| Formula | Symmetry | Functional | V/N [Å³/atom] | experimental value |
|---|---|---|---|---|
| monoclinic MnSbO$_{3}$H | #9 | r²SCAN+U | 12.9 | - |
| tetragonal Nb$_{3}$Eu$_{2}$CsO$_{10}$ | #123 | r²SCAN | 14.9 | - |
| hexagonal IrY | #194 | PBE | 23.1 | IrY (Pm-3m): volume 19.65 Å³/atom (diffraction) |
| Li2ZnO2 | I41/acd | r²SCAN | 9.3 | - |